Simulation summary

In experiments on HgTe (F-43m), the band gap is 0 eV (a semimetal, at an unstated temperature).
Task: estimate the PBE result for cinnabar-type HgTe.
Answer: theoretical band gap 0.6 eV

Task: estimate the MEAM (force field) result for MnFe2Co3 (space group Pmmm).
Answer: frequency of the lowest Γ-point optical mode (negative values denote imaginary frequencies) 88.53 1/cm

Q: What does rev-vdW-DF2 give for NbSbBr (space group P-6m2) (biaxial ε∥ = -1%, (0001) plane)?
A: The (0001) out-of-plane strain is 0.678 %.

Task: estimate the PW91 result for Ni4MgGe (space group P-6m2) (at a pressure of 10 GPa).
Answer: theoretical band gap 0.0 eV